Q: What does DFT (LDA) give for TiZrMoSi6 (P2) (remark: doubtful: it includes the strain energy of another functional's geometry)?
A: The formation energy is -0.60 eV atom⁻¹.

Task: estimate the DFT (LDA) result for TiNb2Si6 (C222).
Answer: atomic volume 14.0 A^3/atom

Task: estimate the DFT (r2SCAN) result for Ba2YPaO6 (Fm-3m) (at 2.5 gigapascals).
Answer: a-axis lattice constant 8.744 Å, mass per unit volume 6.862 g/cc, mean nearest-neighbor separation 2.350 Å, shortest bond length from Y to its first coordination sphere 2.215 Å, distance from Y to its farthest first-shell neighbor 2.215 Å and volumetric change -1.860 %
Experimentally, Ba2YPaO6 (Fm-3m) at ambient pressure has a = 8.718 Å (X-ray powder camera).

Task: estimate the TPSS result for a sheet of Hf2TiS6 (biaxially strained in plane by +1.5%).
Answer: E_vac − E_VBM 6.32 eV